- trigonal HgSe [P3121, #152], lattice parameters set to HgS values: r2SCAN calculated Eg 0.00 eV [lab value: unstrained HgSe (F-43m): band gap = 0.0 eV (zero-gap material)]
- orthorhombic AlGa2Sb3 [Imm2, #44], +3% axial strain along [100] at fixed cross-section: r²SCAN+D3(BJ) calculated Eg 0.31 eV
- Sn3SiO8 [Cmmm], +1% biaxial strain in the (100) plane: PBE0@PBE calculated Eg 3.39 eV
- monoclinic ordered Ge0.75Si0.25O2 [P2/m, #10], (010) plane strained biaxially by +2.4%, remaining dimensions unchanged: PW91 calculated Eg 1.42 eV
- orthorhombic ordered Hf0.25Zr0.75O2 [Pmm2, #25]: GLLB-SC calculated Eg 7.27 eV
- γ-Si3N4, (001) plane strained biaxially by +1.6%, remaining dimensions unchanged: PBEsol calculated Eg 3.06 eV [lab value: unstrained Si3N4 (c (cubic), Fd-3m): band gap = 4.8 eV]
- FePdB2 [Imma]: PBEsol calculated Eg 0.00 eV
- tetragonal Ni3Pt3FeMn [P-4m2, #115], -1.5% (001) biaxial strain: r2SCAN calculated Eg 0.00 eV
- monoclinic ordered GaP0.25As0.75 [Cm, #8]: GW (G0W0@PBE) calculated Eg 1.23 eV [lab value: GaP0.25As0.75 (alloy, F-43m): band gap = 1.72 eV (film, photoluminescence)]
- trigonal BaSb2O6 [P-31m, #162]: GLLB-SC calculated Eg 5.69 eV
- Mg2LuB6 [Cmmm]: PBE calculated Eg 0.00 eV
- rhombohedral Bi2Sb2Se3Te3 [R3m, #160], -2% (0001) biaxial strain: PBE+D4 calculated Eg 0.25 eV
- monoclinic ordered Ge0.1875Si0.8125 [Cm, #8]: HSE06@PBE calculated Eg 1.14 eV
- orthorhombic ordered Ta0.5Nb0.5P [Pmm2, #25], under uniaxial strain of -1% in the [010] direction: PBE calculated Eg 0.00 eV
- trigonal Fe8NbHf3 [P3m1, #156], under uniaxial strain of +1.6% in the [0001] direction: LAK calculated Eg 0.00 eV
- rhombohedral BaB2ZrO6 [R-3, #148]: WC calculated Eg 4.28 eV
- monoclinic ordered Si0.5Ge0.5 [Cm, #8]: PBE0@PBE calculated Eg 1.62 eV [lab value: Si0.5Ge0.5 (alloy, amorphous): optical gap = 1.45 eV (film, hydrogenated a-Si,Ge:H, about 50 at.% Ge, glow discharge, Tauc plot)]
- monoclinic NiHfGeSi [Pm, #6], +2.4% (001) biaxial strain: PBE calculated Eg 0.00 eV
- orthorhombic ordered Zr0.5Ti0.5Si2 [F222, #22], (001) plane strained biaxially by +2.4%, remaining dimensions unchanged: PBEsol calculated Eg 0.00 eV
- tetragonal Nb2SrPbO6 [P4/mmm, #123], -1.2% (001) biaxial strain: PBE calculated Eg 0.00 eV
- trigonal NbZrHfN3 [P-3m1, #164], +3% (0001) biaxial strain: PBE calculated Eg 0.00 eV
- tetragonal ordered Sc0.5Ga0.5N [P4/mmm, #123], (001) plane strained biaxially by +4.5%, remaining dimensions unchanged: PBEsol calculated Eg 0.00 eV
- tetragonal ordered Ba0.5Sr0.5F2 [P4/nmm, #129], -0.5% (001) biaxial strain: PBEsol calculated Eg 6.70 eV
- hexagonal Zn3Cs2N2Se [P6/mmm, #191], lattice parameters set to Cs2Zn3N2S values: PBE calculated Eg 0.40 eV